First-principles data

Within HSE06+D3, γ-H4NBr (P4/nmm) (+0.75% uniaxial strain along [100]) is found to have an atomic volume of 11.2 Å³ per atom. Experiment gives unstrained H4NBr (P4/nmm) a volume of 11.70 Å³/atom (diffraction). KAgC2 (P4/mmm) (-1.5% biaxial strain in the (110) plane) was studied in rMS-RPBEl, where its atomic volume equals 25.9 Å³ per atom. Within r2SCAN+D3(BJ)-ATM+SOC, L21 ScCu₂In is found to have an atomic volume of 15.9 Å³ per atom. As measured, ScCu2In (Fm-3m) has a volume of 16.09 Å³/atom (diffraction). Within HSE, NbW2Si6 (C222) is found to have an atomic volume of 13.6 Å³ per atom. TiSe₂ (P6₃mc) was studied in SCAN+rVV10, where its atomic volume equals 22.5 Å³ per atom. Measurements on TiSe2 (P-3m1) find a volume of 21.80 Å³/atom (diffraction). Within vdW-DF3-opt2, ScTiGe (P4/nmm) is found to have an atomic volume of 18.1 Å³ per atom. ordered Cs₀.₅Rb₀.₂₅K₀.₂₅I (Cmmm) was studied in HSE, where its atomic volume equals 54.7 Å³ per atom. magnesite (MgCO3) (R-3c) was studied in PET-OMAD-S (machine-learned potential), where its atomic volume equals 9.3 Å³ per atom. In experiments on it, the volume is 9.31 Å³/atom (297 K, diffraction). Within GGA-PBEsol, HfNb₃CN₃ (Pm3̄m) is found to have an atomic volume of 10.8 Å³ per atom. Within HSE, W₄NbMo₃ (Cm) is found to have an atomic volume of 15.9 Å³ per atom. ordered Sn₀.₅Ge₀.₅Se₀.₅Te₀.₅ (R3m) was studied in LDA, where its atomic volume equals 25.6 Å³ per atom. Within optPBE-vdW, K (Im-3m) (-2% biaxial strain in the (001) plane) is found to have an atomic volume of 70.5 Å³ per atom. When unstrained K (Im-3m) is measured, the volume is 72.23 Å³/atom (78 K, diffraction).